Calculated properties

formula	symmetry	method	remark	result	experiment
NiAu2Ga6	P-3m1, #164	r2SCAN	-	total magnetic moment per atom 0.00 μB/atom	-
Nd4O5Te	P-3m1	HSE06	without spin-orbit coupling	minimum vertical separation between the two lowest conduction bands near the CBM (HSE06, up to 5 eV) 0.35 eV	-
pyrochlore-type Sc2Si2O7	-	DD-RSH-CAM	-	offset of the lowest direct gap above the band gap calculated with DD-RSH-CAM 0.11 eV	-
SrAlSiN3	Cc, #9	HSE06	-	theoretical smallest direct gap 4.73 eV	-
GaAl3O6	C2/m	r2SCAN	-	ΔEf -2.99 eV per atom	-
Ga2S3	C2/m	r2SCAN	-	theoretical E_gap 0.98 eV	Ga2S3 (monoclinic, Cc): band gap = 3.05 eV (single crystal, 300 K, thermoreflectance)
Li5Ag4CuSc6In4O20(130)	C2/m, #12	r2SCAN	-	surface energy 1.24 J/m2	-
Bi6Ti4O17(01-1)	P1, #1	r2SCAN	-	surface energy 0.89 J/m2	-